DFT results

According to HSE06, MgMnC2O6 [R-3] (under biaxial strain of -1% in the (10-10) plane) has a length of lattice vector c of 15.25 Å, a D_calc of 3.406 g/cc, a mean distance to the closest neighbouring atom of 1.449 Å, a shortest bond length from Mn to its first coordination sphere of 2.190 Å, a longest Mn bond length in the first coordination shell of 2.210 Å and a strain perpendicular to the (10-10) plane of 0.687 %.
At the r2SCAN level, AgCuF6 [P312] (remark: doubtful) shows a length of lattice vector c of 4.651 Å.
At the HSE06 level, chalcopyrite AgInS2 [I-42d] (-1% uniaxial strain along [100]) shows a length of lattice vector c of 11.40 Å, a D_calc of 4.805 g/cc, a mean distance to the closest neighbouring atom of 2.501 Å, a shortest bond length from S to its first coordination sphere of 2.475 Å, a longest S bond length in the first coordination shell of 2.579 Å and a mean strain normal to the load axis of 0.415 %. As measured, unstrained AgInS2 (chalcopyrite, I-42d) has a = 5.828, c = 11.19 Å (298 K, low-temperature form) and a density of 4.97 g/cm³.
According to r2SCAN, chalcopyrite magnesium silicon phosphide (uniaxial [100] strain of +1%) has a length of lattice vector c of 10.11 Å, a D_calc of 2.279 g/cc, a mean distance to the closest neighbouring atom of 2.325 Å, a shortest bond length from Si to its first coordination sphere of 2.250 Å, a longest Si bond length in the first coordination shell of 2.253 Å and a mean strain normal to the load axis of -0.378 %. Experimentally, unstrained MgSiP2 (chalcopyrite, I-42d) has c = 10.114 Å (298 K) and a density of 2.29 g/cm³ (from lattice constants).
At the r2SCAN level, strontium titanate (SrTiO3) [R-3] (under biaxial strain of -1.5% in the (10-10) plane) shows a length of lattice vector c of 15.60 Å, a D_calc of 4.693 g/cc, a mean distance to the closest neighbouring atom of 1.992 Å, a shortest bond length from Ti to its first coordination sphere of 1.885 Å, a longest Ti bond length in the first coordination shell of 2.095 Å and a strain perpendicular to the (10-10) plane of 1.202 %. Experiment gives unstrained SrTiO3 (isometric, Pm-3m) a density of 5.13 g/cm³ (single crystal).
At the r2SCAN level, Rh2PdZn3 [P4/mmm] (under biaxial strain of +0.5% in the (100) plane) shows a length of lattice vector c of 9.022 Å, a D_calc of 10.40 g/cc, a mean distance to the closest neighbouring atom of 2.585 Å, a shortest bond length from Pd to its first coordination sphere of 2.636 Å, a longest Pd bond length in the first coordination shell of 2.636 Å and a strain perpendicular to the (100) plane of -0.602 %.
According to HSE06, AuGaSe2 [P42/m] (under biaxial strain of +2% in the (110) plane) has a length of lattice vector c of 6.524 Å, a D_calc of 5.082 g/cc, a mean distance to the closest neighbouring atom of 2.431 Å, a shortest bond length from Se to its first coordination sphere of 2.421 Å and a longest Se bond length in the first coordination shell of 2.455 Å.
At the r2SCAN level, Ge3C [P3m1] (-0.8% biaxial strain in the (10-10) plane) shows a length of lattice vector c of 6.037 Å, a D_calc of 5.641 g/cc, a mean distance to the closest neighbouring atom of 2.116 Å, a shortest bond length from Ge to its first coordination sphere of 1.997 Å, a longest Ge bond length in the first coordination shell of 2.425 Å and a strain perpendicular to the (10-10) plane of 0.475 %.
According to HSE06, Cu2CaGeTe4 [I-42m] (under biaxial strain of -1.6% in the (100) plane) has a length of lattice vector c of 11.20 Å, a D_calc of 5.143 g/cc, a mean distance to the closest neighbouring atom of 2.660 Å, a shortest bond length from Ge to its first coordination sphere of 2.590 Å, a longest Ge bond length in the first coordination shell of 2.590 Å and a strain perpendicular to the (100) plane of 2.051 %.
According to HSE06, RbKPtF6 [P312] (remark: doubtful: two programs disagree under PBEsol) has a length of lattice vector c of 5.553 Å.
At the PBEsol level, iron dioxide (FeO2) [P42nm] (uniaxial [100] strain of +0.8%) shows a length of lattice vector c of 2.816 Å, a D_calc of 5.619 g/cc, a mean distance to the closest neighbouring atom of 1.829 Å, a shortest bond length from O to its first coordination sphere of 1.829 Å, a longest O bond length in the first coordination shell of 1.861 Å and a mean strain normal to the load axis of -0.351 %.
At the r2SCAN level, platinum(II) sulfide (PtS) [P42/m] (uniaxial [110] strain of -3%) shows a length of lattice vector c of 6.669 Å, a D_calc of 11.08 g/cc, a mean distance to the closest neighbouring atom of 2.320 Å, a shortest bond length from S to its first coordination sphere of 2.297 Å, a longest S bond length in the first coordination shell of 2.353 Å and a mean strain normal to the load axis of 1.013 %. As measured, unstrained PtS (cooperite, P42/mmc) has a density of 10.292 g/cm³ (from unit cell).
According to r2SCAN, Sr2FeO2F2 [I4/mmm] (uniaxial [110] strain of -2.4%) (remark: doubtful: two programs disagree under PBEsol) has a length of lattice vector c of 12.97 Å and a longest F bond length in the first coordination shell of 2.839 Å.
At the HSE06 level, lithium tetraiodoaluminate (LiAlI4) [I-4] (under biaxial strain of -1.5% in the (100) plane) shows a length of lattice vector c of 11.22 Å, a D_calc of 3.496 g/cc, a mean distance to the closest neighbouring atom of 2.589 Å, a shortest bond length from I to its first coordination sphere of 2.549 Å, a longest I bond length in the first coordination shell of 2.791 Å and a strain perpendicular to the (100) plane of 1.618 %.
At the r2SCAN level, 10H-ZnS [P63mc] (-1.5% biaxial strain in the (11-20) plane) shows a length of lattice vector c of 30.67 Å, a D_calc of 4.207 g/cc, a mean distance to the closest neighbouring atom of 2.315 Å, a shortest bond length from S to its first coordination sphere of 2.314 Å, a longest S bond length in the first coordination shell of 2.327 Å and a strain perpendicular to the (11-20) plane of 1.292 %. Experimentally, unstrained ZnS (10-layer polytype, P63mc) has a = 3.824, c = 31.2 Å (diffraction). Experimentally, unstrained ZnS (wurtzite, P63mc) has a density of 4.09 g/cm³ (natural mineral).
According to r2SCAN, Hf3Fe2Ni [P4/mmm] (uniaxial [100] strain of +2%) has a length of lattice vector c of 9.480 Å, a D_calc of 12.56 g/cc, a mean distance to the closest neighbouring atom of 2.719 Å, a shortest bond length from Fe to its first coordination sphere of 2.715 Å, a longest Fe bond length in the first coordination shell of 2.719 Å and a mean strain normal to the load axis of -0.539 %.
At the HSE06+D3 level, magnesium telluride (MgTe) [R-3m] (uniaxial [11-20] strain of -2%) shows a length of lattice vector c of 21.48 Å, a D_calc of 3.854 g/cc, a mean distance to the closest neighbouring atom of 2.768 Å, a shortest bond length from Te to its first coordination sphere of 2.768 Å, a longest Te bond length in the first coordination shell of 2.882 Å and a mean strain normal to the load axis of 0.722 %. When unstrained MgTe (wurtzite, P63mc) is measured, the density is 3.85 g/cm³.
At the r2SCAN level, SrZnOTe [P63mc] (under biaxial strain of -1.5% in the (10-10) plane) shows a length of lattice vector c of 12.19 Å, a D_calc of 5.354 g/cc, a mean distance to the closest neighbouring atom of 2.221 Å, a shortest bond length from Sr to its first coordination sphere of 2.469 Å, a longest Sr bond length in the first coordination shell of 2.486 Å and a strain perpendicular to the (10-10) plane of 1.075 %.
According to PBEsol, TlGeGaF6 [P3] (remark: doubtful) has a length of lattice vector c of 5.730 Å.
According to r2SCAN, Ba2AuO2Cl [R-3m] (under biaxial strain of -1% in the (11-20) plane) has a length of lattice vector c of 28.70 Å, a D_calc of 5.794 g/cc, a mean distance to the closest neighbouring atom of 2.402 Å, a shortest bond length from Cl to its first coordination sphere of 3.299 Å, a longest Cl bond length in the first coordination shell of 3.751 Å and a strain perpendicular to the (11-20) plane of 1.020 %.
According to r2SCAN, BaPtCuZn [R3m] (remark: doubtful: two programs disagree under PBEsol) has a length of lattice vector c of 16.55 Å.
According to r2SCAN, MoMnFeAl [P4mm] (under biaxial strain of +2.4% in the (100) plane) has a length of lattice vector c of 5.916 Å, a D_calc of 7.559 g/cc, a mean distance to the closest neighbouring atom of 2.528 Å, a shortest bond length from Al to its first coordination sphere of 2.559 Å, a longest Al bond length in the first coordination shell of 3.004 Å and a strain perpendicular to the (100) plane of -1.490 %.
At the r2SCAN level, Ir2CuZn [P4mm] (uniaxial [100] strain of +1.5%) shows a length of lattice vector c of 7.153 Å, a D_calc of 15.83 g/cc, a mean distance to the closest neighbouring atom of 2.612 Å, a shortest bond length from Cu to its first coordination sphere of 2.572 Å, a longest Cu bond length in the first coordination shell of 2.761 Å and a mean strain normal to the load axis of -0.633 %.
According to r2SCAN, Cu3AsTe4 [I-42m] (uniaxial [100] strain of +2%) has a length of lattice vector c of 11.75 Å, a D_calc of 6.048 g/cc, a mean distance to the closest neighbouring atom of 2.565 Å, a shortest bond length from Cu to its first coordination sphere of 2.542 Å, a longest Cu bond length in the first coordination shell of 2.568 Å and a mean strain normal to the load axis of -0.745 %.